{"formula": "In2Si2O7", "sg": "C2/m", "case": "(110) surface, 15.6 Å film", "xc": "GGA-PBE", "VBM depth below vacuum [eV]": 7.26}
{"formula": "AsGeSe", "sg": "Pnna", "case": "2D sheet, 2 layers", "xc": "r2SCAN+D3(BJ)", "VBM depth below vacuum [eV]": 5.89}
{"formula": "magnesium silicon nitride (MgSiN2)", "sg": "P3m1", "case": "(11-20) surface, 10.8 Å film", "xc": "HSE06@PBE", "VBM depth below vacuum [eV]": 5.49}
{"formula": "SSb2Te2", "sg": "R3m", "case": "2D sheet, 3 layers", "xc": "PBE+D3(BJ)", "remark": "doubtful", "VBM depth below vacuum [eV]": 3.95}
{"formula": "ferroelectric orthorhombic zirconium oxide", "case": "(100) surface, 10.6 Å film", "xc": "BLYP", "VBM depth below vacuum [eV]": 6.95}
{"formula": "AlBN2", "case": "(010)-cut slab, about 10 Å thick (on the ordered crystal's own axes)", "xc": "r²SCAN", "VBM depth below vacuum [eV]": 5.40}
{"formula": "hafnium dioxide (HfO2)", "sg": "Pca21", "case": "(100) surface, 7.8 Å film", "xc": "GGA-PBEsol", "VBM depth below vacuum [eV]": 7.23}
{"formula": "elpasolite CoF6NaRb2", "case": "(110) surface, 6.1 Å film", "xc": "GGA-PBE", "VBM depth below vacuum [eV]": 5.60}
{"formula": "zinc-blende Si0.5Ge0.5", "case": "(110) surface, 9.8 Å film, hydrogen-capped", "xc": "GGA-PBEsol", "VBM depth below vacuum [eV]": 4.47}
{"formula": "AsGaInSb", "sg": "R3m", "case": "(11-20) surface, 6.5 Å film", "xc": "GGA-PBE", "VBM depth below vacuum [eV]": 4.65}
{"formula": "N5Sc4Y", "sg": "C2/m", "case": "(100) surface, 9.4 Å film", "xc": "HSE", "VBM depth below vacuum [eV]": 4.25}
{"formula": "MoSSe", "case": "2D sheet", "xc": "HSEsol", "remark": "doubtful", "VBM depth below vacuum [eV]": 5.82}
{"formula": "B2NP", "sg": "R3m", "case": "(11-20) surface, 8.7 Å film", "xc": "revPBE", "VBM depth below vacuum [eV]": 4.76}
{"formula": "InN2Y", "sg": "I41/amd", "case": "(001) surface, 9.3 Å film", "xc": "LAK", "VBM depth below vacuum [eV]": 3.85}
{"formula": "AlAuTe2", "sg": "R3m", "case": "(11-20) surface, 4.5 Å film", "xc": "GGA-PBEsol", "VBM depth below vacuum [eV]": 5.49}
{"formula": "CFO3RbSr", "case": "(11-20)-cut slab, about 8 Å thick", "xc": "HSE06@PBE", "VBM depth below vacuum [eV]": 6.70}
{"formula": "ordered CdS0.5Se0.5", "sg": "P3m1", "case": "(11-20) surface, 4.3 Å film", "xc": "HSE06@PBE", "VBM depth below vacuum [eV]": 6.67}
{"formula": "alpha-quartz silicon(IV) oxide", "case": "(0001) surface, 9.1 Å film", "xc": "HSEsol", "VBM depth below vacuum [eV]": 9.66, "measured": "SiO2 (amorphous): ionisation energy 9.4 eV"}
{"formula": "In3P2Sb", "sg": "P3m1", "case": "(11-20) surface, 4.3 Å film", "xc": "GGA-PBEsol", "VBM depth below vacuum [eV]": 5.18}
{"formula": "Ga5PAs2Sb2", "sg": "Imm2", "case": "(100) surface, 8.3 Å film", "xc": "r²SCAN", "VBM depth below vacuum [eV]": 5.07}
{"formula": "Bi2SeTe2", "sg": "R-3m", "case": "2D sheet, 2 layers", "xc": "PBE+D3", "VBM depth below vacuum [eV]": 5.07}
{"formula": "Al2PCl", "sg": "Pmn21", "case": "sheet, 2 layers", "xc": "HSE06@PBE", "VBM depth below vacuum [eV]": 6.40}
{"formula": "dicopper oxide (Cu2O)", "sg": "Pn-3m", "case": "(111) surface, 9.8 Å film", "xc": "AM05", "VBM depth below vacuum [eV]": 4.90, "measured": "ionisation energy 5.78 eV ((111) face, 90 K, 6 eV laser photoemission)"}
{"formula": "CuPt-ordered GaAlAs2", "sg": "R3m", "case": "(11-20) surface, 8.0 Å film", "xc": "MS2", "VBM depth below vacuum [eV]": 5.42}